{"formula": "BaZrTi2O7", "sg": "C2", "xc": "DFT-r2SCAN", "remark": "doubtful", "harmonic mean of the directional hole effective masses [m0]": 2.983}
{"formula": "Mn3Fe3PtCo", "sg": "P4mm", "case": "-0.75% biaxial strain in the (001) plane", "xc": "DFT-PBEsol", "remark": "doubtful", "a [Å]": 3.507, "c-axis lattice parameter [Å]": 7.134, "theoretical density [g cm⁻³]": 11.10, "average distance from each atom to its closest neighbor [Å]": 2.434, "shortest Fe–neighbor distance in the first coordination shell [Å]": 2.438, "distance from iron to the furthest atom in its first coordination sphere [Å]": 2.593}
{"formula": "In2PbFeCl6", "sg": "R-3", "case": "-2.4% uniaxial strain along [11-20], other dimensions held", "xc": "DFT-PBEsol", "remark": "doubtful", "density of states N(E) averaged over approximately EF ± 0.2 eV [states/eV per atom]": 0.744}
{"formula": "thiocarbamide", "sg": "P21/c", "case": "at 2 GPa", "expt.": "CH4N2S (P21/c): a = 4.237, b = 7.145, c = 13.009 Å (300 K, synchrotron X-ray powder diffraction, on the paper's own axes); CH4N2S (monoclinic, P21/c) at ambient pressure: density = 1305 kg/m³ (298 K)", "xc": "HSE06+D3", "a [Å]": 3.833, "b lattice parameter [Å]": 6.801, "c-axis lattice parameter [Å]": 13.08, "theoretical density [g cm⁻³]": 1.491, "average distance from each atom to its closest neighbor [Å]": 1.139, "shortest S–neighbor distance in the first coordination shell [Å]": 1.617}
{"formula": "CaPtPdGe2", "sg": "I-4m2", "case": "on the lattice of CaCoPdGe2", "xc": "DFT-r2SCAN", "average distance from each atom to its closest neighbor [Å]": 2.594, "mean Pt-site bond distance (CN = 4) [Å]": 2.469}
{"formula": "Hf6Co4Cu5Au", "sg": "Amm2", "xc": "r2SCAN+rVV10", "mean atomic volume [Å³/atom]": 15.3}
{"formula": "Ag2SiSe3", "sg": "Cmc21", "xc": "DFT-PBEsol", "bulk elastic modulus [GPa]": 54}
{"formula": "Hg3Zn3SeTe5", "sg": "P3m1", "xc": "Stillinger-Weber (force field)", "bulk elastic modulus [GPa]": 49}
{"formula": "Lu2WMo", "sg": "P4mm", "case": "-1% biaxial strain in the (100) plane", "xc": "DFT-PBEsol", "density of states N(E) averaged over approximately EF ± 0.2 eV [states/eV per atom]": 0.802, "average vF [10⁵ m/s]": 3.480, "strain energy per atom [meV per atom]": 2.944, "half-trace of the in-plane stress tensor (compression negative) [GPa]": -2.127}
{"formula": "Hf2Mn3Ni", "sg": "R-3m", "xc": "PBEsol+DMFT", "max. long-lived d moment (PM state) [Bohr magnetons]": 0.404, "maximum short-time (τ = 0) d-shell moment [Bohr magnetons]": 2.034, "mass enhancement m*/m": 1.361}
{"formula": "Ru4Ag2CuNi5", "sg": "Cm", "case": "Cm order with 44% unlike pairs", "xc": "DFT-r2SCAN", "density of states N(E) averaged over approximately EF ± 0.4 eV [states/eV per atom]": 0.781, "DOS spin polarization near EF [%]": -23.34, "largest on-site spin moment [Bohr magnetons]": 1.738}
{"formula": "W2Mo2Se3Te5", "sg": "Cm", "xc": "r2SCAN+rVV10", "calculated Eg [eV]": 0.88}
{"formula": "CuZrP2", "sg": "P4/nmm", "xc": "DFT-PBEsol", "C33 [GPa]": 230.2, "C44 [GPa]": 64.53, "polycrystalline Poisson's ratio ν (Hill average)": 0.294, "vL (polycrystal) [km s⁻¹]": 6.324, "transverse sound velocity vt of the polycrystalline aggregate [km s⁻¹]": 3.414, "Debye temperature from elastic constants [K]": 464.0}
{"formula": "NiAuCuIn", "sg": "P4222", "xc": "DFT-HSE06", "remark": "doubtful: it includes the strain energy of another functional's geometry", "energy relative to the ordered F-43m structure [meV per atom]": -1.309}
{"formula": "Ti2V2C3", "sg": "R3m", "case": "-2% biaxial strain in the (0001) plane", "xc": "DFT-r2SCAN", "mean atomic volume [Å³/atom]": 10.3}
{"formula": "RbCrS2O8", "sg": "P-3", "case": "+2.4% shear strain between [0001] and [1-100]", "xc": "DFT-HSE06", "remark": "doubtful", "harmonic mean of the directional hole effective masses [m0]": 5.589}